Calculated properties

alpha-Ti (space group P63/mmc, hexagonal); spline MEAM (force field); c44 54.99 GPa; VRH Poisson's ratio 0.314; vL (polycrystal) 6.224 km/s; aggregate shear-wave velocity VS 3.241 km/s; θD^el 416.6 K [lab value: C44 = 47 GPa (hcp alpha, single crystal, ultrasonic), Poisson's ratio = 0.32 (298 K), longitudinal speed of sound = 6130 m/s (293 K), transverse speed of sound = 3092 m/s, or 3.092 km/s (hcp, polycrystal), Debye temperature = 430 K (approximate)]
CoAg3Cu2 (space group P4mm), at 1.5 GPa; PBE; lattice parameter a 2.795 Å; lattice constant c 11.19 Å; density 9.686 g/cc; mean distance to the closest neighbouring atom 2.622 Å; shortest Co–neighbor distance in the first coordination shell 2.484 Å; longest Co bond length in the first coordination shell 3.045 Å
SnSi2Ge3 (space group P3m1); PET-OMat-S (machine-learned potential) (remark: without LO-TO splitting); highest optical phonon frequency at Γ 377 cm^-1
Heusler TiCo2Sn (space group Fm-3m); vdW-DF-C09; calculated band gap 0.0 eV
ordered In0.5Ga0.5Se0.25Te0.75 (space group Fmm2, orthorhombic), -0.75% biaxial strain in the (001) plane; LDA; average volume per atom 26 Å³ per atom
SnBeSe2 (space group R-3m); PET-OMat-S (machine-learned potential); c44 27.58 GPa; VRH Poisson's ratio 0.392; vL (polycrystal) 3.775 km/s; aggregate shear-wave velocity VS 1.590 km/s; θD^el 194.8 K
γ-CMo (space group P-6m2, hexagonal), at 12 GPa; PET-OMat-S (machine-learned potential); lowest ω_opt(Γ) (< 0 if imaginary) 587.5 cm^-1
zinc-blende CdSe (space group F-43m, cubic); PBEsol+D3(BJ); calculated band gap 0.5 eV [lab value: band gap = 1.7 eV (sphalerite, 300 K, direct)]
ordered LiTa0.5Nb0.5O3 (space group R3, rhombohedral), +1% uniaxial strain along [0001]; PBE; average strain perpendicular to the loading direction -0.258 %
ordered Ge0.25Sn0.75O (space group Cm, monoclinic); rev-vdW-DF2; average volume per atom 17 Å³ per atom
famatinite-type Cu3SbSe4, +3% biaxial strain in the (001) plane, other dimensions held; PBEsol; mean distance to the closest neighbouring atom 2.457 Å; shortest Se–neighbor distance in the first coordination shell 2.426 Å; longest Se bond length in the first coordination shell 2.670 Å
GeN4Si2 (space group R3m, rhombohedral); LDA; average volume per atom 9 Å³ per atom